DFT results

With LDA, we obtain for GeSi3 in Cm (-0.75% uniaxial strain along [100]) a theoretical lowest direct band-gap energy E_dir of 0.592 eV.

Calculations on akimotoite (magnesium metasilicate) in R-3 with GGA-PBE yield a theoretical lowest direct band-gap energy E_dir of 5.934 eV. When MgSiO3 (enstatite, Pbca) is measured, the band gap is 8.8 eV (300 K, normal-incidence specular reflectance).

Calculations on a two-dimensional structure of Mo2SSe3 with GGA-PBE yield a theoretical lowest direct band-gap energy E_dir of 1.605 eV.

Calculations on In3AlB2N6 in Amm2 (lattice parameters set to Ga3AlB2N6 values) with r²SCAN+rVV10 yield a theoretical lowest direct band-gap energy E_dir of 0.585 eV.

With r²SCAN, we obtain for rutile tin dioxide in P42/mnm a theoretical lowest direct band-gap energy E_dir of 1.616 eV. Measurements on SnO2 (P42/mnm) find a band gap of 3.6 eV (bulk).

With GW (G0W0 from PBE), we obtain for cubic strontium titanate (biaxial ε∥ = -0.8%, (001) plane) a theoretical lowest direct band-gap energy E_dir of 3.745 eV. Experimentally, unstrained SrTiO3 (cubic perovskite, Pm-3m) has a smallest direct gap of 3.77 eV (single crystal, 300 K, spectroscopic ellipsometry).

Calculations on wurtzite gallium nitride (biaxial ε∥ = -1.2%, (11-20) plane) with GGA-PBE yield a theoretical lowest direct band-gap energy E_dir of 1.799 eV. In experiments on unstrained GaN (wurtzite, P63mc), the band gap is 3.44 eV (300 K).

Calculations on GeSc2Se2Te2 in Imm2 with HSE06 yield a theoretical lowest direct band-gap energy E_dir of 0.948 eV.

With HSE06, we obtain for cubic lead titanate in Pm-3m (at a pressure of 5 GPa) a theoretical lowest direct band-gap energy E_dir of 2.669 eV.

With GGA-PBEsol, we obtain for CsRbLi4Br6 in C2/m a theoretical lowest direct band-gap energy E_dir of 4.386 eV.

With HSE06, we obtain for SnSi2O6 in C222 a theoretical lowest direct band-gap energy E_dir of 4.987 eV.

Calculations on 1T-hafnium disulfide in P-3m1 ([1-100], [0001] shear strain component = +2.25%) with GW (G0W0 from PBE) yield a theoretical lowest direct band-gap energy E_dir of 2.794 eV.